HSE06 gives Ga₂InP₃ [C222] a calculated band gap of 2.01 eV.
HSE06 predicts that InAlAg₂SeS₃ [P1] has a calculated band gap of 2.09 eV.
HSE12 gives Zn₂AgTa [P4mm] (on the lattice of TaCuZn2) a calculated band gap of 0.00 eV.
Experiment gives unstrained WSe2 (2H, P63/mmc) a band gap of 1.2 eV. v2-sregTM predicts that 2H-tungsten(IV) selenide [P6₃/mmc] (+4.5% shear strain between [11-20] and [0001]) has a calculated band gap of 1.00 eV.
HSE06 gives Al₂Bi₂BaO₇ [R32] (+0.75% biaxial strain in the (0001) plane) a calculated band gap of 4.66 eV.
SG4 gives AgTaZr [P4/nmm] a calculated band gap of 0.00 eV.
GW (G0W0@PBE) predicts that HgAlInSe4 [I-4] has a calculated band gap of 1.77 eV.
MS-B86bl predicts that In₂TeN [P4/mmm] has a calculated band gap of 0.00 eV.
LDA predicts that TaNi2Cu [I4/mmm] has a calculated band gap of 0.00 eV.
rev-vdW-DF2 predicts that bcc sulfur(VI) fluoride [Im3̄m] has a calculated band gap of 5.63 eV.
PBEsol+DMFT predicts that ZnVTi₂ [P4/mmm] has a calculated band gap of 0.00 eV.
r2SCAN gives CsRbLi4As2 [Pmm2] a calculated band gap of 1.04 eV.
r²SCAN+D3(BJ) predicts that 3R-MoS2 [R3m] has a calculated band gap of 1.01 eV.
WC gives CoTi₂Ge [F4̄3m] a calculated band gap of 0.00 eV.
HSE06 gives InAlTe2 [Cc] a calculated band gap of 0.52 eV.
LDA predicts that ScGe₂SbSe₅ [P3m1] has a calculated band gap of 0.00 eV.